DFT results

formula, space group, system, observed, method, remark, cell volume per atom [Å³/atom]
B27 TiSi, -, uniaxially strained by +2% along [100], -, PET-OMat-S (machine-learned potential), -, 15.1
ordered Hf0.5Zr0.5Se2, R-3m, +1% (0001) biaxial strain, -, r2SCAN, -, 22.5
ordered InAs0.5P0.5, P3m1, -, -, PET-OMat-S (machine-learned potential), -, 28.0
CoAsP, P2_1, -3.6% (001) biaxial strain, -, PBE, -, 13.7
wurtzite GaN, P63mc, -, volume = 11.52 Å³/atom (diffraction), GFN1-xTB (tight binding), -, 13.0
KNbO3, P4mm, -, volume = 12.98 Å³/atom (diffraction), r2SCAN+D3(BJ)-ATM, -, 12.9
CdNi3Mn4O12 (cadmium nickel manganese oxide), Im-3, -, -, PBE+U, -, 9.8
ordered WSe0.5Te1.5, P3m1, +3.6% (0001) biaxial strain, -, rVV10, -, 26.6
Li2CuBi, Fm-3m, -, -, WC, -, 16.7
TiF (titanium fluoride), P4_2/mmc, pressurized to 10 GPa, -, MACE-MPA-0 (machine-learned potential), doubtful: it relaxed to a cell whose proportions differ from the given one's by over 8%, 12.1
InScAsCl, R3m, -, -, rev-vdW-DF2, -, 29.3
Sc2ReO5 (scandium rhenium oxide), P4/n, -, -, MACE-MPA-0 (machine-learned potential), -, 11.5
LuNbO4 (lutetium niobium oxide), P-4m2, pressurized to 10 GPa, -, PBEsol, -, 10.3
Sr2TiIrS6 (strontium titanium iridium sulfide), I4/m, pressurized to 1.5 GPa, -, PET-OMat-S (machine-learned potential), -, 20.6
SiGe, R-3m, -, -, GFN1-xTB (tight binding), -, 23.0
Mg2CdSnO4, Pm, at 2 GPa, -, SevenNet-0+D3(BJ) (machine-learned potential), -, 12.5
LaIr3B2 (lanthanum iridium boride), P6/mmm, -, volume = 13.82 Å³/atom (diffraction), MACE-MPA-0 (machine-learned potential), -, 14.1
Ta2NbWO8 (tantalum niobium tungsten oxide), C2/m, -1.2% (001) biaxial strain, -, PBE, -, 11.7
GaAl4Sb5, Imm2, +2% uniaxial strain along [010], -, PBEsol, -, 29.5
ordered Cd0.5Zn0.5S, P3m1, -, -, AM05, -, 22.1
Cd5ZnTe6 (cadmium zinc telluride), R3, -, -, TPSS, -, 34.7
Hf4Al2CO, P-3m1, -, -, PBEsol, -, 15.7
Sn2Si3CGe4, Imm2, -1% (001) biaxial strain, -, PBEsol, -, 21.0
ScBN2, P-6m2, -, -, LDA, -, 12.9
VReS4 (vanadium rhenium sulfide), P-6m2, -1.5% (0001) biaxial strain, -, PBE+D3(BJ), -, 15.8
AlBN2, Cm, +1% (001) biaxial strain, -, PW91, -, 9.1
CuGaCr4S8 (copper gallium chromium sulfide), F-43m, -, -, PBE, -, 17.7
hcp Ni, P63/mmc, -, Ni (Fm-3m): volume = 10.94 Å³/atom (diffraction), PBEsol, -, 10.4
In4ScAlN6, P3m1, -, -, LDA, -, 14.2
cubic Rb3Bi, -, uniaxially strained by -0.8% along [110], -, r2SCAN, -, 45.5
MnS2, Pa-3, -1.5% uniaxial strain along [111], -, MACE-MPA-0 (machine-learned potential), -, 13.6
Ga3AlAs4, P-4m2, +1% biaxial strain in the (001) plane, -, GFN1-xTB (tight binding), -, 23.7